Simulation summary

| Crystal | Space group | Case | experiment | Theory | Calculated band gap [eV] |
|---|---|---|---|---|---|
| MgPt2 | I41/amd | - | - | r²SCAN | 0.00 |
| Sr3MoO6 | R-3 | - | - | HSE06 | 3.75 |
| GaCaN | P4/nmm | - | - | HSE06 | 0.00 |
| MgSrSi | Pnma | - | - | r²SCAN | 0.24 |
| gamma-lithium metaborate | - | - | LiBO2 (P21/c): optical gap 7.56 eV (vacuum-UV transmission cutoff) | r²SCAN | 8.14 |
| ordered MgSe₀.₅S₀.₅ | P4̄m2 | - | - | HSE06 | 3.83 |
| Al₅La₉Se₂₁ | R3 | - | - | HSE06 | 2.67 |
| Mo₇RuSc₁₆O₄₈ | Fmmm | - | - | r²SCAN | 0.32 |
| ScBiO₄ | I4₁md | - | - | r²SCAN+rVV10 | 0.44 |
| AlSb3O6 | Cmc21 | - | - | HSE06 | 4.15 |
| ordered Hg₀.₂₅Cd₀.₇₅Se | P4̄m2 | - | - | HSE06 | 1.04 |
| SnBaGe₃O₉ | P6̄c2 | - | - | TASK | 4.93 |
| Rb6Co2O7 | P21/c | - | - | r²SCAN+U | 1.95 |
| CdAg₂SiTe₂Se₂ | C2 | - | - | r²SCAN+rVV10 | 1.10 |
| ordered MgSn₀.₅Ge₀.₅N₂ | Pmn2₁ | - | - | r²SCAN | 1.93 |
| NbTaSnO₆ | Cm | - | - | r²SCAN | 2.40 |
| SrCeO3 | Pnma | no spin | - | r²SCAN | 2.58 |
| PdCuS₂ | Pmna | - | - | HSE06 | 0.00 |
| Mg2Mn2Nb2O9 | P-3c1 | - | - | HSE06 | 3.60 |
| CdBeGe₂As₄ | I4̄ | - | - | HSE06 | 1.01 |
| Al₈In₃Sb₁₃ | P1 | spin polarisation off | - | HSEsol | 0.38 |
| Sb₃AsTe₆ | R3m | - | - | HSE06 | 0.60 |
| YCI | C2/m | - | band gap 0 eV (a metal, no gap) | rev-vdW-DF2 | 0.00 |
| defect chalcopyrite CdAl2S4 | I-4 | - | band gap 4.2 eV (tetragonal, approximate) | HSE06 | 3.94 |